Simulation summary

Q: What does r2SCAN+rVV10 give for Tl5YTe4 [C2/m]?
A: The electrons per atom (filled shells, Te 5p) is 4.5 and the band centre from the valence band top (filled shells, Te 5p) is -2.03 eV.

Task: estimate the DFT (r2SCAN) result for the 237Np Mössbauer spectrum of tetragonal Tl2NpO4 [I4/mmm].
Answer: isomer shift against NpAl2 (Np) -59 mm/s

Task: estimate the DFT (r2SCAN) result for AlSnSbO6 [P-31c].
Answer: bulk over shear modulus 1.76, longitudinal sound speed 7.73 km/s, transverse sound speed 4.40 km/s, mean sound speed 4.89 km/s, Debye temperature 662 K and minimum lattice thermal conductivity 1.9 W/(m K)

Q: What does DFT (r2SCAN) give for tetragonal NiPdZn5 [P4/mmm]?
A: The shear modulus is 25.1 GPa, the Young's modulus is 70.5 GPa, the Poisson ratio is 0.40, the density is 8.21 g/cm³, the hydrostatic bulk modulus is 120 GPa and the universal anisotropy index is 4.6.

Task: estimate the DFT (r2SCAN) result for orthorhombic Sr2YCu2FeO7 [Ima2].
Answer: mean spins with what they induce (Cu) 0.64 μB and mean spins with what they induce (Fe) 4.76 μB

Task: estimate the DFT (r2SCAN) result for orthorhombic Y3Pd2Si3 [Cmcm].
Answer: formation energy -1.0 eV per atom

Task: estimate the r2SCAN+U result for orthorhombic Na2CoHfF8 [Cmmm].
Answer: magnetisation 0.21 T

Q: What does DFT (r2SCAN) give for cubic TiNiCuZn [F-43m]?
A: The unscreened plasma energy of free electrons is 4.13 eV, the lowest plasmon is 14.68 eV, the sunlight absorbed by an opaque piece is 44 %, the daylight through a 10 nm film is 21 % and the mean interband ε2 from 800 to 2500 nm is 35.

Task: estimate the r2SCAN+U+rVV10 result for orthorhombic Rb2CrBr2Cl2 [Cmce].
Answer: magnetisation 0.22 T

Task: estimate the DFT (r2SCAN) result for tetragonal Hf11Ga10 [I4/mmm].
Answer: volume 19 Å³ per atom
Experiment gives it a volume of 18.54 Å³/atom (diffraction).

Q: What does DFT (r2SCAN) give for rhombohedral Sc2Zn15Al2 [R-3m]?
A: The states at the Fermi level per eV per atom of its element (Sc 3d) is 0.64, the states at the Fermi level per eV per atom of its element (Zn 3d) is 0.005 and the states at the Fermi level per eV per atom of its element (Al 3p) is 0.16.

Task: estimate the DFT (r2SCAN) result for La3Ir2Pd2Ge4 [Immm].
Answer: mean Bader charge (La) 1.60 e, mean Bader charge (Ir) -0.89 e, mean Bader charge (Pd) -0.94 e and mean Bader charge (Ge) -0.29 e